Simulation summary

Task: estimate the GW (G₀W₀@r2SCAN) result for In2O3 in Pbcn.
Answer: computed direct band gap 2.68 eV, QP renormalization factor Z_VBM 0.76, quasiparticle renormalization factor Z at the CBM 0.83, computed E_gap with SO coupling 2.68 eV and computed minimum direct band gap with spin-orbit coupling 2.68 eV
Experiment gives In2O3 (Ia-3) a band gap of 2.8 eV (indirect). Experiment gives In2O3 (cubic bixbyite, Ia-3) a band gap of 2.7 eV (single crystal, photoemission).

Task: estimate the r2SCAN+rVV10 result for C3H4N9O3Rb in P-1.
Answer: computed direct band gap 2.62 eV